First-principles data

V_Ga⁰ in ScGaN2 (R-3m) (28-atom cell) was studied in PBEsol, where its calculated largest spacing between adjacent energy levels near the Fermi level equals 1.612 eV and its calculated energy of the lowest unoccupied state relative to the highest occupied state equals 0.000 eV.
O_i⁰ in alpha-trigermanium tetranitride (28-atom cell) was studied in PBEsol, where its calculated largest spacing between adjacent energy levels near the Fermi level equals 1.800 eV and its calculated energy of the lowest unoccupied state relative to the highest occupied state equals 1.800 eV.
Li_i⁰ in InGaAl2O6 (R3) (40-atom cell) was studied in LDA, where its calculated largest spacing between adjacent energy levels near the Fermi level equals 2.931 eV and its calculated energy of the lowest unoccupied state relative to the highest occupied state equals 0.000 eV.
Within PBE0, Ga_Cd in MgCdTe2 (R3m) (1 in 7) is found to have a calculated largest spacing between adjacent energy levels near the Fermi level of 1.254 eV and a calculated energy of the lowest unoccupied state relative to the highest occupied state of 0.523 eV.
SrCdF4 (R-3m) was studied in HSE06@PBE, where its calculated largest spacing between adjacent energy levels near the Fermi level equals 6.274 eV and its calculated energy of the lowest unoccupied state relative to the highest occupied state equals 6.274 eV.
Within PBEsol, a neutral Ga vacancy (next to 3 As and 1 P) in CuPt-ordered Ga2PAs (R3m) (28-atom cell) is found to have a calculated largest spacing between adjacent energy levels near the Fermi level of 0.543 eV and a calculated energy of the lowest unoccupied state relative to the highest occupied state of 0.000 eV. When undoped Ga2PAs (alloy, F-43m) is measured, the band gap is 2.0 eV (300 K).
Al4Se3S (P3m1) was studied in LAK, where its calculated largest spacing between adjacent energy levels near the Fermi level equals 1.842 eV and its calculated energy of the lowest unoccupied state relative to the highest occupied state equals 1.842 eV.
O_F in PbFCl-type SrFCl (12.5% O) was studied in HSE06@PBE, where its calculated largest spacing between adjacent energy levels near the Fermi level equals 4.406 eV, its calculated energy of the lowest unoccupied state relative to the highest occupied state equals 2.636 eV, its M_tot per cell equals 1 μ_B and its maximum local spin moment equals 0.447 μ_B.